Crystal	Space group	Case	Theory	Remark	Calculated energy gap [eV]	lab value
cadmium zinc sulfide (CdZnS2)	R3m	-	mBJ	-	2.82	-
TiSiO4	Cmmm	-	GW (G0W0@PBE)	-	2.70	-
hafnium titanium oxide (HfTiO4)	P-4m2	constrained to the HfZrO4 lattice	GGA-PBE	-	2.02	HfTiO4 (orthorhombic, Pbcn): optical gap = 3.42 eV (film, annealed, indirect allowed transition, XPS Hf:Ti 0.38:0.62, optical absorption)
maricite-type MnNaPO4	-	(100) biaxial strain, ε = -1.5%	r²SCAN	not the ground state	2.98	unstrained MnNaPO4 (Pnma): band gap = 5.18 eV (powder, UV-vis absorption)
InWO3	Pm-3m	started as Pm-3m	GGA-PBE	-	0.00	-
t-HfO2	-	-	LDA	-	4.54	HfO2 (phase not stated): band gap = 5.9 eV
Nb4SiSe4	-	2D form, constrained to the Nb4SiTe4 lattice	LAK	-	0.00	-
calcium zinc oxide (CaZnO2)	P3m1	-	HSE06@PBE	-	3.27	-
In4AlBAs6	C222	-	GGA-PBE	-	0.00	-
hafnium zirconium oxide (HfZrO4)	C2/m	C2/m atomic arrangement with 25% mixed pairs	HSE06@PBE	-	6.03	-
Ge3Si3N8	P-6	(0001) biaxial strain, ε = +1%	HSE06@PBE	-	4.26	-
hafnium zirconium selenide (HfZrSe4)	Cmmm	constrained to the HfVSe4 lattice	WC	-	0.00	-
WSTe	R3m	-	HSE06@PBE	-	0.89	-
Ti2PtPdSi2	Pmn21	-2.4% uniaxial strain along [001]	LDA	-	0.00	-
NbTaScYO8	P2	-3.6% strain applied along the [001] axis	r²SCAN	-	4.13	-
titanium vanadium germanide (TiVGe4)	F222	+2% strain applied along the [010] axis	r²SCAN	-	0.00	-
In4SbAs3	P-43m	-	HSE06	-	0.40	-
VSnSe3S	-	sheet, -1.6% biaxial strain in its plane	RPBE	-	0.00	-
arsenopyrite (FeAsS)	-	-	HSE06	doubtful: the k-points may have missed a band edge, or a crossing of bands	1.53	band gap = 0.78 eV
orthorhombic CaBr2	-	-1% strain applied along the [010] axis	GLLB-SC	-	8.26	-
BiSbTe3	R3m	-	LAK	-	0.25	-
PbBrI	F-43m	under 4 GPa	HSE06	-	2.84	-
Sc2InAl2N5	R-3m	-	GGA-PBEsol	-	1.35	-
tin cadmium oxide (SnCdO2)	P21/m	-	GGA-PBE	-	0.47	-